DFT results

r2SCAN+U gives MnVP2O7 [C2] a largest phonon frequency in the Brillouin zone of 1216 1/cm, a frequency of the highest longitudinal optical (LO) mode at the Γ point of 1206 1/cm, an average phonon frequency of 486 1/cm, a T_D derived from the average phonon frequency of 932 K, a largest phonon band gap of 205 1/cm and an E_ZPE of 90.4 meV/atom.
r2SCAN predicts that NbFeSb [F-43m] has a largest phonon frequency in the Brillouin zone of 358 1/cm, a frequency of the highest longitudinal optical (LO) mode at the Γ point of 358 1/cm, an average phonon frequency of 205 1/cm, a T_D derived from the average phonon frequency of 393 K, a largest phonon band gap of 21 1/cm and an E_ZPE of 38.1 meV/atom. Experiment gives it a Debye temperature of 375 K (polycrystal, calorimetric, C/T vs T² fit below 11 K).
r2SCAN+U gives Mn4SiO7 [P6_3] a largest phonon frequency in the Brillouin zone of 958 1/cm, a frequency of the highest longitudinal optical (LO) mode at the Γ point of 954 1/cm, an average phonon frequency of 383 1/cm, a T_D derived from the average phonon frequency of 735 K, a largest phonon band gap of 201 1/cm and an E_ZPE of 71.2 meV/atom.
r2SCAN gives BaZnOSe [P3m1] a largest phonon frequency in the Brillouin zone of 592 1/cm, a frequency of the highest longitudinal optical (LO) mode at the Γ point of 591 1/cm, an average phonon frequency of 182 1/cm, a T_D derived from the average phonon frequency of 349 K, a largest phonon band gap of 130 1/cm and an E_ZPE of 33.8 meV/atom.
r2SCAN gives CuNbO3F [P-1] a largest phonon frequency in the Brillouin zone of 1003 1/cm, a frequency of the highest longitudinal optical (LO) mode at the Γ point of 1003 1/cm, an average phonon frequency of 353 1/cm, a T_D derived from the average phonon frequency of 677 K, a largest phonon band gap of 113 1/cm and an E_ZPE of 65.6 meV/atom.
r2SCAN+rVV10 gives Ge2TeSe [Pmc21] a largest phonon frequency in the Brillouin zone of 205 1/cm, an average phonon frequency of 110 1/cm, a T_D derived from the average phonon frequency of 211 K, a largest phonon band gap of 0 1/cm, an E_ZPE of 20.5 meV/atom and a c_V(298 K) of 0.276 J g⁻¹ K⁻¹.
r2SCAN+rVV10 predicts that AgZnTe2 [I-42d] has a largest phonon frequency in the Brillouin zone of 183 1/cm, an average phonon frequency of 110 1/cm, a T_D derived from the average phonon frequency of 211 K, a largest phonon band gap of 20 1/cm, an E_ZPE of 20.4 meV/atom and a c_V(298 K) of 0.226 J g⁻¹ K⁻¹.
r2SCAN+rVV10 gives Sn2As2Te5 [P-3m1] (remark: has imaginary modes; may be too low, without LO-TO splitting) a largest phonon frequency in the Brillouin zone of 179 1/cm.
r2SCAN predicts that MgRuSbO6 [P42nm] has a largest phonon frequency in the Brillouin zone of 791 1/cm, an average phonon frequency of 404 1/cm, a T_D derived from the average phonon frequency of 775 K, a largest phonon band gap of 17 1/cm, an E_ZPE of 75.2 meV/atom and a c_V(298 K) of 0.473 J g⁻¹ K⁻¹.
r2SCAN+U predicts that MgCoGe2O6 [P-1] has a largest phonon frequency in the Brillouin zone of 891 1/cm, a frequency of the highest longitudinal optical (LO) mode at the Γ point of 880 1/cm, an average phonon frequency of 401 1/cm, a T_D derived from the average phonon frequency of 769 K, a largest phonon band gap of 74 1/cm and an E_ZPE of 74.6 meV/atom.
r2SCAN predicts that BaMg2V2O8 [R-3] has a largest phonon frequency in the Brillouin zone of 966 1/cm, a frequency of the highest longitudinal optical (LO) mode at the Γ point of 966 1/cm, an average phonon frequency of 394 1/cm, a T_D derived from the average phonon frequency of 755 K, a largest phonon band gap of 252 1/cm and an E_ZPE of 73.2 meV/atom.
r2SCAN gives SmBi2O4Br [P4/mmm] a largest phonon frequency in the Brillouin zone of 565 1/cm, an average phonon frequency of 247 1/cm, a T_D derived from the average phonon frequency of 475 K, a largest phonon band gap of 13 1/cm, an E_ZPE of 46.0 meV/atom and a c_V(298 K) of 0.241 J g⁻¹ K⁻¹.
r2SCAN gives Ag2CrO4 [Fd-3m] a largest phonon frequency in the Brillouin zone of 902 1/cm, a frequency of the highest longitudinal optical (LO) mode at the Γ point of 902 1/cm, an average phonon frequency of 310 1/cm, a T_D derived from the average phonon frequency of 594 K, a largest phonon band gap of 419 1/cm and an E_ZPE of 57.6 meV/atom.
r2SCAN gives Cs3GdSb2O6 [P-3m1] a largest phonon frequency in the Brillouin zone of 749 1/cm, an average phonon frequency of 233 1/cm, a T_D derived from the average phonon frequency of 448 K, a largest phonon band gap of 235 1/cm, an E_ZPE of 43.4 meV/atom and a c_V(298 K) of 0.290 J g⁻¹ K⁻¹.
r2SCAN gives chalcopyrite silver gallium disulfide [I-42d] a largest phonon frequency in the Brillouin zone of 389 1/cm, a frequency of the highest longitudinal optical (LO) mode at the Γ point of 389 1/cm, an average phonon frequency of 194 1/cm, a T_D derived from the average phonon frequency of 373 K, a largest phonon band gap of 46 1/cm and an E_ZPE of 36.1 meV/atom. In the lab, it shows a Debye temperature of 255 K (T → 0 K).
r2SCAN+U predicts that Ba3Fe2TiO9 [P6_3mc] has a largest phonon frequency in the Brillouin zone of 768 1/cm, an average phonon frequency of 305 1/cm, a T_D derived from the average phonon frequency of 586 K, a largest phonon band gap of 27 1/cm, an E_ZPE of 56.8 meV/atom and a c_V(298 K) of 0.427 J g⁻¹ K⁻¹.
r2SCAN predicts that Pt2Sn3 [P6_3/mmc] has a largest phonon frequency in the Brillouin zone of 187 1/cm, an average phonon frequency of 114 1/cm, a T_D derived from the average phonon frequency of 219 K, a largest phonon band gap of 0 1/cm, an E_ZPE of 21.2 meV/atom and a c_V(298 K) of 0.162 J g⁻¹ K⁻¹.
r2SCAN gives Ba2TiSnO6 [Fm-3m] a largest phonon frequency in the Brillouin zone of 755 1/cm, an average phonon frequency of 305 1/cm, a T_D derived from the average phonon frequency of 585 K, a largest phonon band gap of 134 1/cm, an E_ZPE of 56.7 meV/atom and a c_V(298 K) of 0.379 J g⁻¹ K⁻¹.
r2SCAN predicts that benitoite-type TlGe3TaO9 has a largest phonon frequency in the Brillouin zone of 988 1/cm, an average phonon frequency of 380 1/cm, a T_D derived from the average phonon frequency of 730 K, a largest phonon band gap of 162 1/cm, an E_ZPE of 70.7 meV/atom and a c_V(298 K) of 0.344 J g⁻¹ K⁻¹.
r2SCAN predicts that pyrochlore thulium stannate has a largest phonon frequency in the Brillouin zone of 784 1/cm, an average phonon frequency of 345 1/cm, a T_D derived from the average phonon frequency of 663 K, a largest phonon band gap of 20 1/cm, an E_ZPE of 64.2 meV/atom and a c_V(298 K) of 0.309 J g⁻¹ K⁻¹.
r2SCAN+U gives Nd2NiMnO6 double perovskite a largest phonon frequency in the Brillouin zone of 674 1/cm, a frequency of the highest longitudinal optical (LO) mode at the Γ point of 653 1/cm, an average phonon frequency of 339 1/cm, a T_D derived from the average phonon frequency of 651 K, a largest phonon band gap of 24 1/cm and an E_ZPE of 63.1 meV/atom.
r2SCAN predicts that disodium sulfate-III has a largest phonon frequency in the Brillouin zone of 1224 1/cm, a frequency of the highest longitudinal optical (LO) mode at the Γ point of 1224 1/cm, an average phonon frequency of 432 1/cm, a T_D derived from the average phonon frequency of 830 K, a largest phonon band gap of 349 1/cm and an E_ZPE of 80.4 meV/atom.
r2SCAN+rVV10 gives K2Mn3Te4 [Ibam] a largest phonon frequency in the Brillouin zone of 227 1/cm, a frequency of the highest longitudinal optical (LO) mode at the Γ point of 227 1/cm, an average phonon frequency of 114 1/cm, a T_D derived from the average phonon frequency of 218 K, a largest phonon band gap of 28 1/cm and an E_ZPE of 21.1 meV/atom.
r2SCAN predicts that CdZn2O3 [Cc] has a largest phonon frequency in the Brillouin zone of 548 1/cm, a frequency of the highest longitudinal optical (LO) mode at the Γ point of 543 1/cm, an average phonon frequency of 296 1/cm, a T_D derived from the average phonon frequency of 567 K, a largest phonon band gap of 110 1/cm and an E_ZPE of 55.0 meV/atom.